AlCo4Ti5 (P4/mmm, no. 123) | r2SCAN | magnetic moment: 0.47 Bohr magnetons per atom
Ga2Al5P6As (R3m, no. 160), at 2 GPa | PET-OMat-S (machine-learned potential) | volume: 20.7 A^3/atom
tetragonal CaTiO3 (I4/mcm), +1.5% uniaxial strain along [110] | SOGGA11 | E(ε) − E(0): 1.605 meV per atom | uniaxial stress (tension positive): 3.511 GPa
ReVSe4 (Cm, no. 8) | r2SCAN+rVV10 | volume: 20.4 A^3/atom
MnC2N2S2 (C2/m), spins up-up-down | MGGAC | theoretical band gap: 2.50 eV [measured: MnC2N2S2 (C2/m): band gap 4.2 eV (powder, diffuse reflectance)]
Zn4ScZr (P63mc, no. 186), on the lattice of ScAgZn4 | PET-OMAD-S (machine-learned potential) | bulk modulus B: 113 GPa
GaAl3Cd2Te8 (C2, no. 5) | PET-OMAD-S (machine-learned potential) | G_Hill: 17.48 GPa | Young's modulus (Voigt–Reuss–Hill average): 43.65 GPa | νH: 0.248 | isotropic aggregate VP: 3.155 km s⁻¹ | transverse elastic wave velocity in the polycrystal: 1.826 km s⁻¹ | Debye temperature derived from elastic moduli: 190.9 K
Mg2BeSeTe2 (Imm2, no. 44), +2.4% biaxial strain in the (010) plane | HSE06 | E_onset (α = 10 μm⁻¹): 4.216 eV | reflectance at 589 nm: 17.33 % | refractive index at 589 nm: 2.426 | k (589 nm): 0.000 | refractive index at 193 nm: 2.311 | k (193 nm): 2.295
orthophosphoric acid (H3PO4) (Cm, no. 8) | r2SCAN+D3(BJ) | volume: 8.7 A^3/atom [measured: H3PO4 (P212121): volume 8.64 Å³/atom (295 K, diffraction)]
L21 InCo2Fe | r2SCAN | c12: 132.7 GPa | c44: 104.6 GPa | maximum spin magnetic moment on a single atom: 3.059 μB | νH: 0.302 | isotropic aggregate VP: 5.338 km s⁻¹ | transverse elastic wave velocity in the polycrystal: 2.842 km s⁻¹
AgCNSe (Pnnm, no. 58), -1.2% biaxial strain in the (010) plane | WC | theoretical band gap: 2.13 eV
silver tetracyanoborate (AgBC4N4) (P-43m, no. 215), +1.6% uniaxial strain along [001] | r2SCAN | volume: 18.9 A^3/atom
Zr2Ir2Cu (C2/c) | HSE06 (remark: doubtful: it relaxed to a cell whose proportions differ from the given one's by over 8%) | ΔHf: -0.68 eV atom⁻¹
Hg4MgSSe4 (R3m, no. 160) | vdW-DF-C09 | theoretical band gap: 0.00 eV
ZrSrN2 (R-3m, no. 166) | LDA | softest optical mode frequency at q = 0 (negative if unstable): 112.4 cm^-1
GaPtMo (Cmmm, no. 65) | r2SCAN | maximum first-shell bond length around molybdenum: 2.933 Å
Sn2NbSe2S4 (C2/m, no. 12) | HSE06+D3(BJ) | theoretical band gap: 0.00 eV
Mg3Cd4Se7 (R3m) | PBEsol | softest optical mode frequency at q = 0 (negative if unstable): 20.14 cm^-1
ZnFe3 (R-3m, no. 166), spins ferromagnetic | WC | theoretical band gap: 0.00 eV
C16H6N4O4 (P21) | PET-OMAD-S+D3(BJ) (machine-learned potential) (remark: without LO-TO splitting) | maximum zone-center phonon frequency (no LO-TO splitting): 3157 cm^-1
AlBPSb (Pm, no. 6), -1% biaxial strain in the (001) plane | r2SCAN (remark: doubtful: the k-mesh, or the interpolation on it, may be too coarse) | electronic density of states near the Fermi level (within about 0.2 eV): 0.111 states/eV per atom
KZnSbBr2Cl4 (C2) | LDA (remark: doubtful: it includes the strain energy of another functional's geometry) | ΔHf: -1.48 eV atom⁻¹
TaNb2ReS8 (P-6m2) | HSEsol | electronic density of states near the Fermi level (within about 0.4 eV): 0.466 states/eV per atom
MoCs2I3Br3 (P-3m1, no. 164), +1% biaxial strain in the (0001) plane | PET-OMat-S (machine-learned potential) | volume: 43.3 A^3/atom